Computed values

We ran DFT-PBEsol on a Si_P center in Ga4PAs3 in P-4m2 (1/4 substitution) and found that its ΔE_sub is 1.46 eV. When Sn3Se4(0 0 1) in C2/m (18.6 Å thin film) is calculated with DFT (r2SCAN), the average DOS within approximately ±0.2 eV of the Fermi level is 0.364 states/eV per atom. We ran DFT-PBEsol on AlPtCa(10-10) in P-62m (5.9 Å thin film) (remark: doubtful) and found that its vacuum work function is 2.89 eV. We ran r2SCAN+rVV10 on a Ga_Co center in Al2CuCo2 in R-3m (1/14 substitution) and found that its average DOS within approximately ±0.4 eV of the Fermi level is 0.564 states/eV per atom, its spin polarization near E_F is -41.29 % and its maximum local spin moment is 1.634 μB. We ran DFT (LDA) on a neutral Si-on-Ge antisite in Sc3Ni4Ge2Si2 in Immm (33-atom cell, from the pure elements) (remark: doubtful: it includes the strain energy of another functional's geometry) and found that its energy of formation is -0.01 eV. We ran DFT-PBEsol on NaMg2AlSe2S2 in Fmm2 and found that its crystallographic density D_x is 2.757 g/cm³, its mean nearest-neighbour (NN) spacing is 2.402 Å, its lattice constant a is 8.635 Å, its cell parameter along the b axis is 8.797 Å, its c-axis lattice parameter is 10.17 Å and its average bond length from S to its 4 closest atoms is 2.485 Å. When SnCdCl6(10-10) in R-3 (9.0 Å thin film) is calculated with hybrid DFT (HSE06), the electron affinity is 5.61 eV. When a neutral Al-on-As antisite in zinc-blende AlAs in F-43m (54-atom cell, Al-rich) is calculated with DFT (LDA) (remark: doubtful: it includes the strain energy of another functional's geometry), the energy of formation is 2.70 eV. We ran DFT (r2SCAN) on CuAg4(1 0 0) in I4/m (9.5 Å thin film) and found that its calculated E_g is 0.00 eV. We ran HSE06+D3(BJ) on a S_Se (q = 0) center (site 1 of 2) in Se2S in P21 (supercell size: 48 atoms, chemical potential limit: S-rich) (remark: doubtful: it includes the strain energy of another functional's geometry) and found that its energy of formation is -0.10 eV. We ran PBEsol+DMFT on Ti2Ge in I4/mcm and found that its long-time d-shell moment in the paramagnet (maximum over sites) is 0.111 μB, its largest instantaneous d-electron local moment is 1.650 μB and its quasiparticle mass enhancement is 1.184. When the (11-20) surface of AlGeP in P3m1 (7.8 Å film) is calculated with DFT (LDA), the ionization potential is 5.18 eV. We ran hybrid DFT (HSE06) on Ni substituting for Cu in NiAs-type SnCu in P63/mmc (1 in 16) and found that its ΔE_sub is -0.63 eV. When an Au_Pt center in PtN2O2 in R-3m (1/7 substitution) is calculated with DFT (LDA), the total spin magnetic moment of the cell is 1.003 μB and the maximum local spin moment is 0.343 μB. We ran r2SCAN+rVV10 on a Hf_Mg center (3-fold site) in low-pressure magnesium boron nitride (1/18 substitution) (remark: doubtful) and found that its total spin magnetic moment of the cell is 0.244 μB and its maximum local spin moment is 0.052 μB. We ran HISS on Ca5SrS6 in C2/m and found that its calculated E_g is 3.92 eV. We ran hybrid DFT (HSE06) on Y3GeTe2(11-20) in P-3m1 (8.5 Å thin film) and found that its vacuum work function is 3.29 eV. We ran DFT (r2SCAN) on Ni6Mn5Fe in C2/m (remark: doubtful: it relaxed to a cell whose proportions differ from the given one's by over 8%) and found that its net magnetic moment μ is 2.23 Bohr magnetons per atom. We ran EAM (force field) on Pt2Co5(0 0 1) in C2/m (11.4 Å thin film) and found that its surface energy γ is 2.67 J/m². When ZnPd2Y3 in P-3m1 is calculated with r2SCAN+rVV10, the formation energy per atom is -0.72 eV/atom. We ran HISS+SOC on a Se_Te (q = 0) center (site 3 of 3) in Sb2SeTe2 in P-1 (30-atom supercell) and found that its calculated maximum gap around the Fermi energy is 0.285 eV and its calculated electronic gap between occupied and empty levels is 0.285 eV. Measurements on undoped Sb2SeTe2 (alloy, R-3m) find a band gap of 0.38 eV (4.2 K, infrared transmission). We ran HSE06+D3 on Ti3Br5Cl in Cm and found that its calculated E_g is 1.11 eV. We ran DFT-PBEsol on Ti3C2N(0 1 0) in Immm (4.3 Å thin film) and found that its vacuum work function is 3.48 eV. When InSc2Si2 in P4/mbm is calculated with DFT (r2SCAN), the single-crystal elastic constant C33 is 160.9 GPa, the single-crystal elastic constant C44 is 77.59 GPa, the Poisson's ratio (Hill) is 0.231, the aggregate compressional wave velocity V_P is 6.179 km s⁻¹, the isotropic aggregate V_S is 3.655 km s⁻¹ and the Debye temperature derived from elastic moduli is 453.9 K. When Sc9Bi3CN2 in P-3m1 is calculated with DFT (r2SCAN), the calculated E_g is 0.00 eV. We ran DFT (r2SCAN) on a B_i (q = 0) center in Ga4Co2Mn in P4/mmm (28-atom supercell) (remark: doubtful: the run may have ended in a false, metastable or unconverged electronic or spin state) and found that its spin polarization near E_F is -1.49 % and its total spin magnetic moment of the cell is 2.555 μB. When Ni3Mo in P63/mmc is calculated with SevenNet-l3i5 (machine-learned potential), the mean atomic volume is 11.9 Å³ per atom. Experiment gives Ni3Mo (Pmmn) a volume of 11.90 Å³/atom (diffraction). When Au2Hg2Pt4Zr in Imm2 is calculated with WC, the calculated E_g is 0.00 eV. We ran DFT-PBEsol on a Li_Sn (q = 0) center in Li2SnF6 (lithium hexafluorostannate) in P42/mnm (36-atom cell, chemical potentials of the pure elements) and found that its energy of formation is 9.28 eV. We ran HSE12s on Mo3Ta2(0001) in R-3m (13.9 Å thin film) and found that its vacuum work function is 3.70 eV. When Nb6Ti2Zr(1 0 0) in C2/m (9.6 Å thin film) is calculated with DFT-PBEsol, the surface energy γ is 2.59 J/m². We ran DFT-PBEsol on a Cd_In center (site 2 of 2) in In3Pt12Zr in P4/mmm (1/6 substitution) and found that its average DOS within approximately ±0.4 eV of the Fermi level is 0.606 states/eV per atom.